Q: What does HSE06@PBE give for Pb2SSe (P4/mmm, #123) (+3% strain along the [001] axis, no transverse cell relaxation)?
A: The theoretical band gap is 0.54 eV.
In the lab, unstrained PbS0.5Se0.5 (alloy, Fm-3m) shows a band gap of 0.33 eV (300 K).

Task: estimate the HSE06@PBE result for a two-dimensional (2D) nanosheet of MoTe2.
Answer: theoretical band gap 1.67 eV

Task: estimate the PBE+rVV10L result for SnZrWSe6 (P3m1, #156) (pressurized to 2 GPa).
Answer: theoretical band gap 0.00 eV

Q: What does PBE give for NiWO4 (P2/c) (+1.5% biaxial strain in the (001) plane, other dimensions held)?
A: The theoretical band gap is 0.70 eV.
As measured, NiWO4 (P2/c) has an optical gap of 3.0 eV (from a Tauc plot that assumes an indirect gap, at room temperature, by optical absorption, on a platelet of compacted powder).

Task: estimate the r2SCAN result for ZrWC2 (Pmm2, #25).
Answer: theoretical band gap 0.00 eV

Task: estimate the HSE06 result for wurtzite CuCl (P6_3mc, #186).
Answer: theoretical band gap 2.47 eV
Experiment gives CuCl (F-43m) a band gap of 3.3 eV (approximate).

Task: estimate the WC result for a two-dimensional (2D) nanosheet of HfZrS2Se2.
Answer: theoretical band gap 0.41 eV

Task: estimate the r2SCAN result for Ag2AuCl3 (P-3m1, #164).
Answer: theoretical band gap 0.50 eV

Task: estimate the LDA result for SbNbC2 (P6_3mc, #186) (remark: doubtful: it relaxed to a cell whose proportions differ from the given one's by over 8%).
Answer: theoretical band gap 0.00 eV

Q: What does r2SCAN give for HfZr2TiO8 (Pm) (+1% uniaxial strain along [001])?
A: The theoretical band gap is 3.94 eV.

Q: What does PBE give for LiNbO2 (P6_3/mmc, #194) (pressurized to 3 GPa)?
A: The theoretical band gap is 1.68 eV.

Task: estimate the HSE06 result for zinc-blende ScN (F-43m, #216).
Answer: theoretical band gap 3.60 eV
In the lab, ScN (Fm-3m) shows a band gap of 0.9 eV.

Q: What does r2SCAN give for InAl2N3 (Cmc2_1, #36) ((001) biaxial strain, ε = -1%)?
A: The theoretical band gap is 2.89 eV.

Task: estimate the LDA result for BaSrZr2O6 (Imm2, #44) (pressurized to 20 GPa).
Answer: theoretical band gap 3.62 eV

Task: estimate the PBE0@PBE result for WSSe (P3m1, #156).
Answer: theoretical band gap 1.90 eV
In experiments on WSSe (P3m1), the optical gap is 1.84 eV (film, 1 layer, photoluminescence band centre).

Task: estimate the HSE06@PBE result for NaLiClBr (R3m, #160) (pressurized to 1 GPa).
Answer: theoretical band gap 5.71 eV

Q: What does GW (G0W0@PBE) give for Li2O (Fm-3m) (+1% biaxial strain in the (111) plane)?
A: The theoretical band gap is 7.26 eV.
In the lab, unstrained Li2O (Fm-3m) shows a band gap of 8.0 eV (single crystal).

Task: estimate the PBE result for Sc2InAlO6 (R3, #146) (using the Sc2GaAlO6 cell parameters).
Answer: theoretical band gap 4.25 eV

Task: estimate the LDA result for Pd5NiTe6 (P-3m1) (on the lattice of Cr5NiTe6).
Answer: theoretical band gap 0.00 eV

Task: estimate the PBE result for Sr2H3I (P-3m1, #164) (under uniaxial strain of +1% in the [1-100] direction).
Answer: theoretical band gap 2.06 eV

Q: What does LDA give for CsCl-type MnHg ((111) biaxial strain, ε = -3%)?
A: The theoretical band gap is 0.00 eV.
Measurements on unstrained MnHg (Pm-3m) find a band gap of 0 eV (metallic, no gap).

Q: What does SCAN give for Si5C4Ge (Imm2) (-2.25% biaxial strain in the (001) plane, other dimensions held)?
A: The theoretical band gap is 0.00 eV.

Task: estimate the LDA+SOC result for TaNbAsP (Imm2, #44).
Answer: theoretical band gap 0.00 eV

Q: What does HSE06 give for Y3AlN4 (R-3m, #166) (using the Y3ScN4 cell parameters)?
A: The theoretical band gap is 1.48 eV.

Q: What does PBE give for trigonal BaSi2 ((0001) biaxial strain, ε = -3%)?
A: The theoretical band gap is 0.00 eV.
When unstrained BaSi2 (orthorhombic BaSi2 type, Pnma) is measured, the band gap is 1.3 eV (300 K, indirect).

Task: estimate the revPBE+D3(BJ) result for thortveitite-type Cd2As2O7 (C2/m, #12).
Answer: theoretical band gap 1.61 eV

Task: estimate the HSE06@PBE result for GaAlO3 (R3, #146).
Answer: theoretical band gap 5.31 eV
When GaAlO3 (alloy, R-3c) is measured, the band gap is 6.45 eV (film, XPS energy-loss onset).

Task: estimate the rev-vdW-DF2 result for Sb2O2Te (R3m, #160).
Answer: theoretical band gap 0.31 eV

Task: estimate the rev-vdW-DF2 result for B4NAsSb2 (R3m, #160).
Answer: theoretical band gap 0.00 eV

Task: estimate the HSE06@PBE result for MgZnW2O8 (P2) (+1.2% uniaxial strain along [001]).
Answer: theoretical band gap 4.96 eV

Q: What does r2SCAN give for Ru4GeSi3 (R3, #146)?
A: The theoretical band gap is 0.24 eV.

Q: What does PBE+D3(BJ) give for MoReS2Se2 (Cm, #8) (-2.4% strain along the [010] axis, no transverse cell relaxation)?
A: The theoretical band gap is 0.00 eV.